BST 50/50 [#123] | hybrid DFT (HSE06) | calculated least direct gap: 3.50 eV | calculated band gap with spin-orbit coupling: 3.26 eV [experimental value: Ba0.5Sr0.5TiO3 (alloy, Pm-3m): optical gap = 3.2 eV (film, spin-coated at 8000 rpm on Si, annealed at 850 C, Tauc plot from reflectance); BaSrTi2O6 (alloy, Pm-3m): smallest direct gap = 3.96 eV (film, optical transmittance)]
CrSnO4 [#14] | hybrid DFT (HSE06) | calculated least direct gap: 1.71 eV | calculated band gap with spin-orbit coupling: 1.71 eV
Sr2La2CuTi3O12 [#123] | hybrid DFT (HSE06) | calculated least direct gap: 2.20 eV
K2BaHgCl6 [R3] | r2SCAN+rVV10 | calculated least direct gap: 3.72 eV | calculated band gap with spin-orbit coupling: 3.46 eV
Cd2BiI [#122] | r2SCAN+rVV10 | calculated least direct gap: 0.31 eV | calculated band gap with spin-orbit coupling: 0.00 eV
K2PbVCl6 [#2] | hybrid DFT (HSE06) | calculated least direct gap: 3.63 eV | calculated band gap with spin-orbit coupling: 2.91 eV
RbBa2BiO5 [#71] | DFT (r2SCAN) | calculated least direct gap: 2.01 eV | calculated band gap with spin-orbit coupling: 2.00 eV
disilver dichromate [#2] | hybrid DFT (HSE06) | calculated least direct gap: 2.55 eV | calculated band gap with spin-orbit coupling: 2.46 eV
CsAc(CO3)2 [#15] | hybrid DFT (HSE06) | calculated least direct gap: 6.42 eV | calculated band gap with spin-orbit coupling: 6.41 eV | calculated least direct gap with spin-orbit coupling: 6.43 eV
LiNpSnCl6 [#163] | r2SCAN+rVV10 | calculated least direct gap: 1.83 eV | calculated band gap with spin-orbit coupling: 1.67 eV
Ba2MgPuS5 [#36] | r2SCAN+rVV10 | calculated least direct gap: 0.89 eV | calculated band gap with spin-orbit coupling: 0.48 eV
K2PdCl4F2 [I4/mmm] | hybrid DFT (HSE06) | calculated least direct gap: 2.89 eV | calculated band gap with spin-orbit coupling: 2.34 eV